In the lab, SrSi2 (I41/amd) shows a formation enthalpy of -120.9 kJ/mol (298 K, Knudsen effusion mass spectrometry and weight loss).
Task: estimate the r2SCAN+D4 result for SrSi2 (R-3m) (remark: doubtful: it includes the strain energy of another functional's geometry).
Answer: heat of formation -0.40 eV per atom

Task: estimate the PBE result for orthorhombic Zr2NbGe6 (C222).
Answer: heat of formation -0.48 eV per atom

Task: estimate the PET-OMat-S (machine-learned potential) result for SnAs2Se4 (I-4m2).
Answer: heat of formation -0.08 eV per atom

Q: What does r2SCAN give for trigonal Ti2C (R-3m) (remark: doubtful: it includes the strain energy of another functional's geometry)?
A: The heat of formation is -0.76 eV per atom.

Q: What does PET-OMat-S (machine-learned potential) give for Mg3Ge (P63/m)?
A: The heat of formation is -0.07 eV per atom.

Task: estimate the PBE result for orthorhombic Zr3TaTi4Si8 (Pmm2).
Answer: heat of formation -0.48 eV per atom

Q: What does r2SCAN+D3(BJ) give for GaAl2As3 (Cm) (Cm order with 44% unlike pairs) (remark: doubtful: it includes the strain energy of another functional's geometry)?
A: The heat of formation is -0.55 eV per atom.

Task: estimate the PBEsol result for tetragonal LiHg6Cd (P4/mmm).
Answer: heat of formation -0.13 eV per atom

Measurements on ZnS (phase not stated) find a formation enthalpy of -205.98 kJ/mol (298.15 K).
Task: estimate the optB88-vdW result for rock-salt ZnS (Fm-3m) (remark: doubtful: it includes the strain energy of another functional's geometry).
Answer: heat of formation -0.75 eV per atom

Q: What does PBE give for cubic CdAg2Ge (Fm-3m)?
A: The heat of formation is 0.13 eV per atom.

Q: What does PBE+U give for monoclinic BiMnMoO6 (C2)?
A: The heat of formation is -1.88 eV per atom.

Q: What does SevenNet-l3i5 (machine-learned potential) give for WFe2B3 (C2/m)?
A: The heat of formation is -0.35 eV per atom.

Q: What does LDA give for AuBiP2O7 (C2) (remark: doubtful: it includes the strain energy of another functional's geometry)?
A: The heat of formation is -1.83 eV per atom.

Q: What does PBEsol give for monoclinic InGa7P5As3 (Cm) (remark: doubtful: it includes the strain energy of another functional's geometry)?
A: The heat of formation is -0.32 eV per atom.

Task: estimate the PBE+D3(BJ) result for orthorhombic In2Ga4AlSb7 (Imm2) (remark: doubtful: it includes the strain energy of another functional's geometry).
Answer: heat of formation -0.07 eV per atom

Task: estimate the LDA result for monoclinic Pb2Sn4S3Se3 (P2/m) (remark: doubtful: it includes the strain energy of another functional's geometry).
Answer: heat of formation -0.49 eV per atom